r²SCAN run on CuSe2O5 (C2/c) finished: crystallographic density D_x = 3.98 g/cc, energy above the convex hull of competing phases = 24 meV atom⁻¹, E_coh per atom = 3.64 eV/atom
r2SCAN+U run on Fe2O5P (P-1) (remark: the magnetic order is undecided) finished: largest atom-resolved magnetic moment = 4.00 μB, magnetic polarization J = 0.52 T, energy by which FM order is favored over the best competing order = -0.1 meV per magnetic atom; vs measured: Fe2O5P (Pnma): ordered moment = 4.22 μB (for Fe, the larger of two iron sites, at 12.1 K)
HSE06 run on CdBaNaAs2 (Pmmm) finished: formation energy from the elements = -0.70 eV/atom
PBEsol+DMFT at 600 K with a fixed double counting run on RhCo2Mn2Sb (P-3m1), double counting: fixed, kelvin: 600 finished: magnetic-ion share of the DMFT DOS at the gap edge where that share is smaller (0 if gapless or if a wide band sets the gap) = 0.0 %